According to PBE, TiNbRu2 (P4/mmm, tetragonal) has a formation energy of -0.5 eV/atom.
According to PBEsol, W3NbSi8 (C2/m, monoclinic) has a mean distance from the Nb site to its 10 nearest neighbours of 2.638 Å.
At the PBE level, paraelectric LiNbO3 (R-3c) (-3% biaxial strain in the (11-20) plane) shows a lattice constant a of 5.129 Å, a lattice constant c of 13.37 Å, a density of 4.724 g/cm³, a mean distance to the nearest neighbour of 1.945 Å, a shortest distance from Li to its first shell of neighbours of 1.934 Å and a longest distance from Li to its first shell of neighbours of 1.961 Å. Experiment gives unstrained LiNbO3 (R-3c) a = 5.138, c = 13.499 Å (diffraction). Experiment gives unstrained LiNbO3 (trigonal 3m, R3c) a density of 4.64 g/cm³ (single crystal).
According to LDA, Ga3ScAl2N6 (P31m, trigonal) (+1% biaxial strain in the (0001) plane) has a calculated smallest direct gap of 2.542 eV.